DFT results

MgMoO4 (magnesium molybdenum oxide) (Cmcm, #63), neutral copper in an interstitial position, periodic cell with 36 atoms by DD-r2SCANH (remark: doubtful) → calculated largest energy gap near the Fermi level 3.371 eV [observed: MgMoO4 (C2/m): optical gap 4.97 eV (the energy at which the edge's Urbach tails converge, from 100 to 500 K, by optical absorption, on a single crystal)]
zinc-blende GaSb, ruthenium incorporated on the gallium sublattice, 1 out of 16 by HSE06 hybrid DFT → calculated largest energy gap near the Fermi level 0.277 eV, calculated E_LUMO − E_HOMO 0.000 eV, total spin magnetic moment of the cell 1 Bohr magnetons, maximum local spin moment 0.744 Bohr magnetons [observed: undoped GaSb (sphalerite, F-43m): band gap 0.72 eV]
Mg2ZrO4 (magnesium zirconium oxide) (I4_1/amd, #141), gallium incorporated on the magnesium sublattice, 1 out of 8 by HSE06 hybrid DFT → calculated largest energy gap near the Fermi level 5.261 eV, calculated E_LUMO − E_HOMO 0.000 eV
2H-MoSe2 by M06 → calculated largest energy gap near the Fermi level 2.091 eV, calculated E_LUMO − E_HOMO 2.091 eV [observed: band gap 1.09 eV (indirect)]
ordered Cd0.25Zn0.75O (P2_1, #4), neutral cadmium vacancy, periodic cell with 32 atoms by r2SCAN+rVV10 (remark: doubtful: the moment doesn't fit the electron count, so bands are partly filled on this k-mesh) → calculated largest energy gap near the Fermi level 0.981 eV, calculated E_LUMO − E_HOMO 0.000 eV [observed: Cd0.25Zn0.75O (alloy, P63mc): band gap 2.46 eV (film, near-band-edge luminescence)]
Hf2ZrSnSe8 (hafnium zirconium tin selenide) (P3m1, #156) by DD-r2SCANH → calculated largest energy gap near the Fermi level 1.171 eV, calculated E_LUMO − E_HOMO 1.171 eV
InGaZnO4 (indium gallium zinc oxide) (R3m, #160), vanadium incorporated on the indium sublattice, 1 out of 4 by r2SCAN meta-GGA → calculated largest energy gap near the Fermi level 1.369 eV [observed: undoped InGaZnO4 (R-3m): band gap 3.5 eV (single crystal)]
wurtz-stannite Ag2CdSiS4, chromium incorporated on the cadmium sublattice, 1 out of 4 by DFT (PBEsol) (remark: doubtful) → calculated largest energy gap near the Fermi level 0.335 eV [observed: undoped Ag2CdSiS4 (Pmn21): band gap 2.56 eV (powder, diffuse reflectance)]
Ge7S2Se2Te3 (Cm, #8), gallium incorporated on the germanium sublattice (site 6 of 7), 1 out of 28 by HSE06 hybrid DFT → calculated largest energy gap near the Fermi level 0.266 eV, calculated E_LUMO − E_HOMO 0.000 eV
Ga7P2As2Sb3 (Cm, #8) by HSE06 hybrid DFT → calculated largest energy gap near the Fermi level 0.658 eV, calculated E_LUMO − E_HOMO 0.658 eV
β-SeO2 (Pmc2_1, #26), iron incorporated on the selenium sublattice (site 2 of 2), 1 out of 8 by GW (G0W0@r2SCAN) → calculated largest energy gap near the Fermi level 3.150 eV, calculated E_LUMO − E_HOMO 3.150 eV
MgZnSnO4 (magnesium zinc tin oxide) (Imma, #74), neutral oxygen vacancy (next to 1 Mg, 2 Sn and 1 Zn), periodic cell with 28 atoms by HSE06 hybrid DFT → calculated largest energy gap near the Fermi level 2.132 eV, calculated E_LUMO − E_HOMO 2.132 eV
FeB2O4 (C2/c), neutral O vacancy (4-fold site), 28-atom cell by r2SCAN meta-GGA (remark: not the ground state) → calculated largest energy gap near the Fermi level 0.284 eV, calculated E_LUMO − E_HOMO 0.284 eV
NaBa4CuC2O10 (I-42m), neutral C vacancy, 36-atom cell by HSE06 hybrid DFT → calculated largest energy gap near the Fermi level 2.240 eV, calculated E_LUMO − E_HOMO 2.240 eV
CaFeSbO5 (C2/c, #15), manganese incorporated on the iron sublattice, 1 out of 4 by r2SCAN+rVV10 → calculated largest energy gap near the Fermi level 1.139 eV, calculated E_LUMO − E_HOMO 1.139 eV
ordered AlP0.125As0.625Sb0.25 (Pm, #6), neutral aluminum vacancy (site 7 of 8), periodic cell with 64 atoms by mTASK (remark: doubtful: the moment doesn't fit the electron count, so bands are partly filled on this k-mesh) → calculated largest energy gap near the Fermi level 1.481 eV, calculated E_LUMO − E_HOMO 0.000 eV
BaO8Cl2 (Fddd, #70), neutral hydrogen in an interstitial position, periodic cell with 44 atoms by HSE06 hybrid DFT → calculated largest energy gap near the Fermi level 4.223 eV, calculated E_LUMO − E_HOMO 2.762 eV, total spin magnetic moment of the cell 1 Bohr magnetons, maximum local spin moment 0.259 Bohr magnetons
Rb2NiS2 (rubidium nickel sulfide) (Immm, #71), arsenic incorporated on the sulfur sublattice, dopant: As, 25% by DFT-LDA (remark: doubtful) → calculated largest energy gap near the Fermi level 0.284 eV
Cd5HgTe6 (cadmium mercury telluride) (P1, #1), bismuth incorporated on the tellurium sublattice (site 3 of 3), 1 out of 18 by HSE06 hybrid DFT → calculated largest energy gap near the Fermi level 0.839 eV, calculated E_LUMO − E_HOMO 0.000 eV
ordered In0.5Ga0.5S0.125Se0.875 (P1, #1), neutral selenium self-interstitial, periodic cell with 32 atoms by r2SCAN+rVV10 → calculated largest energy gap near the Fermi level 0.862 eV, calculated E_LUMO − E_HOMO 0.862 eV
In5Al2Sb7 (P1), Mg substituting for In (site 1 of 3), 1 in 10 by r2SCAN+rVV10+SOC → calculated largest energy gap near the Fermi level 0.461 eV, calculated E_LUMO − E_HOMO 0.000 eV
RuCd2C6N6 (P-31m, #162), selenium incorporated on the nitrogen sublattice, 1 out of 18 by GW (G0W0@r2SCAN) (remark: doubtful) → calculated largest energy gap near the Fermi level 1.934 eV
BaSe3 (barium selenide) (Cmcm, #63), phosphorus incorporated on the selenium sublattice (5-fold site), 1 out of 24 by r2SCAN meta-GGA → calculated largest energy gap near the Fermi level 0.395 eV, calculated E_LUMO − E_HOMO 0.395 eV [observed: undoped BaSe3 (P-421m): band gap 1.6 eV (powder, optical absorption edge)]
CdZn6O7 (cadmium zinc oxide) (Imm2, #44), aluminum incorporated on the zinc sublattice (site 3 of 3), 1 out of 12 by HSE06 hybrid DFT → calculated largest energy gap near the Fermi level 1.590 eV, calculated E_LUMO − E_HOMO 0.000 eV